V2SeTe [#12] by MACE-MPA-0 (machine-learned potential) (remark: without LO-TO splitting) -> top zone-centre optical mode 229 cm^-1
tetragonal rutile tin dioxide, ε_[100] = +1.5%, uniaxial by GGA-PBE (remark: without LO-TO splitting) -> top zone-centre optical mode 681 cm^-1 [measured: unstrained SnO2 (rutile, P42/mnm): highest zone-centre phonon 777 cm⁻¹ (single crystal, B2g mode)]
ZrSiC2 [#186], ε_[0001] = -1.5%, uniaxial by r2SCAN meta-GGA (remark: without LO-TO splitting) -> top zone-centre optical mode 840 cm^-1
half-Heusler LuPtBi by GGA-PBEsol (remark: without LO-TO splitting) -> top zone-centre optical mode 128 cm^-1
CdHgMg2Se4 [#25] by PET-OMAD-S (machine-learned potential) (remark: without LO-TO splitting) -> top zone-centre optical mode 275 cm^-1
GaS (gallium(II) sulfide), 2D form, biaxial strain ε∥ = +1.2% by DFT-LDA (remark: without LO-TO splitting) -> top zone-centre optical mode 368 cm^-1
WSSe, sheet, -0.8% biaxial strain in its plane by Stillinger-Weber (force field) (remark: without LO-TO splitting) -> top zone-centre optical mode 482 cm^-1
GeRuSi [#216] by SevenNet-l3i5 (machine-learned potential) (remark: without LO-TO splitting) -> top zone-centre optical mode 272 cm^-1
Ru (ruthenium) by SevenNet-0 (machine-learned potential) (remark: without LO-TO splitting) -> top zone-centre optical mode 161 cm^-1
HfB2 (hafnium diboride) [#191], using the TaB2 cell parameters by vdW-DF-cx (remark: without LO-TO splitting) -> top zone-centre optical mode 859 cm^-1
SnSiO4 [#65] by GGA-PBEsol (remark: without LO-TO splitting) -> top zone-centre optical mode 826 cm^-1
WSeTe [#187] by PBE+D3(BJ) (remark: without LO-TO splitting) -> top zone-centre optical mode 293 cm^-1
PbFI, sheet, -0.75% biaxial strain in its plane by vdW-DF-cx (remark: without LO-TO splitting) -> top zone-centre optical mode 339 cm^-1
CoPd [#187], uniaxially strained by +1.5% along [0001], zero transverse strain by MACE-MPA-0 (machine-learned potential) (remark: without LO-TO splitting) -> top zone-centre optical mode 209 cm^-1
B2 cobalt aluminide [#221], P = 6 GPa by CHGNet 0.3.0 (machine-learned potential) (remark: without LO-TO splitting) -> top zone-centre optical mode 247 cm^-1
AsI3 [R-3], at 1 GPa by rev-vdW-DF2 (remark: without LO-TO splitting) -> top zone-centre optical mode 198 cm^-1 [measured: AsI3 (R-3) at ambient pressure: highest zone-centre phonon 216 cm⁻¹ (solid-state vibrational spectra)]
hexagonal close-packed iridium by optB88-vdW (remark: without LO-TO splitting) -> top zone-centre optical mode 193 cm^-1
Ca3GeAs [#221] by SevenNet-0 (machine-learned potential) (remark: without LO-TO splitting) -> top zone-centre optical mode 308 cm^-1
Co2Pd2SiGe [#6] by PET-OMat-S (machine-learned potential) (remark: without LO-TO splitting) -> top zone-centre optical mode 396 cm^-1
NiCd2Al [Pm] by MACE-MPA-0 (machine-learned potential) (remark: without LO-TO splitting) -> top zone-centre optical mode 286 cm^-1
HfSn5O6 [#174] by PET-OMat-S (machine-learned potential) (remark: without LO-TO splitting) -> top zone-centre optical mode 617 cm^-1
CaAl2Si2 [#164], (0001) plane strained biaxially by +2% by GGA-PBEsol (remark: without LO-TO splitting) -> top zone-centre optical mode 367 cm^-1
ReSTe [#160] by PBE+D3(BJ) (remark: without LO-TO splitting) -> top zone-centre optical mode 379 cm^-1
KNaTaNbO6 [#47] by GGA-PBE (remark: without LO-TO splitting) -> top zone-centre optical mode 864 cm^-1